## rock-salt CsF [No. 225], neutral oxygen at an interstitial site, 32-atom cell
HSE06@PBE results
theoretical widest gap near the Fermi level: 5.812 eV
theoretical gap between filled and empty levels: 5.812 eV
expt.: undoped CsF (Fm-3m): band gap 10.0 eV

## Cs2PdPt2Se4 [No. 69]
DFT (r2SCAN) results
lattice constant a: 6.734 Å
lattice constant b: 11.17 Å
lattice constant c: 14.29 Å
density: 6.661 g/cm³
mean distance to the nearest neighbour: 2.752 Å
shortest distance between two atoms: 2.474 Å

## ordered GaSe0.5S0.5 [No. 156], atomically thin sheet, 2 layers
r2SCAN+D3(BJ) results
remark: doubtful
ionization energy: 6.1 eV

## SiCO4 [Cc], (010) surface, 11.7 Å film
PBE0@PBE results
theoretical band gap: 6.0 eV

## ordered Sc0.5Ga0.5N (11-20) [No. 156], 10.1 Å film
DFT (PBEsol) results
mean distance to the nearest neighbour: 1.946 Å
distance between the film's outermost nuclei: 8.633 Å
shortest distance between two atoms: 1.857 Å

## 2H-SnS2 [P-3m1], In substituting for Sn, 1 in 9
PBE+D3(BJ) results
lattice constant a: 3.692 Å
lattice constant c: 5.599 Å
mean distance from the doped site to its 6 nearest neighbours: 2.626 Å
change in volume per atom: -2.126 %

## SnGeSi4 (100) [No. 44], 8.1 Å film, hydrogen-capped
DFT (PBEsol) results
ionization energy: 4.4 eV

## ZnI2, atomically thin sheet
DFT (r2SCAN) results
lattice constant a: 4.176 Å
height between the outermost atoms: 3.203 Å

## ordered In0.5Ga0.5P [No. 8]
HSE06@PBE results
theoretical band gap: 1.8 eV
expt.: In0.5Ga0.5P (phase not stated): band gap 1.83 eV (p-type)

## CdTe
SevenNet-l3i5+D3(BJ) (machine-learned potential) results
volume: 35 Å³ per atom
expt.: volume 34.01 Å³/atom (diffraction)

## NbWSSe3 [Pmm2], V substituting for Nb (next to 4 S and 2 Se), 1 in 4
rVV10 results
substitution energy: 0.7 eV

## Mg3SSeTe (100) [No. 44], 6.4 Å film
DFT (r2SCAN) results
ionization energy: 5.7 eV

## Hf2ZrS3Se3 [No. 8], atomically thin sheet, 2 layers
PBE+D3(BJ) results
theoretical band gap: 0.5 eV

## half-Heusler MgAgSb (110), 9.2 Å film
DFT (PBEsol) results
density of states within about 0.2 eV of the Fermi level: 0.143 states/eV per atom

## Bi2Te3 [No. 166], atomically thin sheet, 1 layer
vdW-DF-cx results
ionization energy: 5.4 eV
expt.: Bi2Te3 (R-3m): ionisation energy 5.3 eV (photoemission threshold)

## TiNb2CN2 [I4mm], neutral Ti vacancy, 30-atom cell
DFT (PBE) results
density of states within about 0.4 eV of the Fermi level: 0.389 states/eV per atom

## ScAl2N3 [No. 164]
HSE03 results
theoretical widest gap near the Fermi level: 2.958 eV
theoretical gap between filled and empty levels: 2.958 eV

## MoSiC2 (11-20) [No. 160], 7.8 Å film
DFT (PBE) results
work function: 4.6 eV

## ZrSn3S8 [No. 164]
PBE+D3(BJ) results
hole mass (harmonic mean over directions): 0.450 m_e

## B2 PtAl (110) [No. 221], 13.0 Å film
DFT-LDA results
work function: 4.8 eV

## Fe2PdPt5 [Fmmm]
DFT (r2SCAN) results
density of states within about 0.4 eV of the Fermi level: 0.787 states/eV per atom
spin polarisation near the Fermi level: -19.61 %
largest spin moment on one atom: 3.455 μB

## Hf6CN3 [No. 6], hafnium-site zirconium (site 1 of 6), 8.33% Zr
RPBE results
density of states within about 0.4 eV of the Fermi level: 0.443 states/eV per atom

## SnSi5 (010) [No. 44], 5.9 Å film, hydrogen-capped
DFT (PBE) results
electron affinity: 3.2 eV

## ScN, (001) surface slab, about 11 Å thick, with In for the outermost Sc
hybrid DFT (HSE06) results
theoretical smallest direct gap: 1.370 eV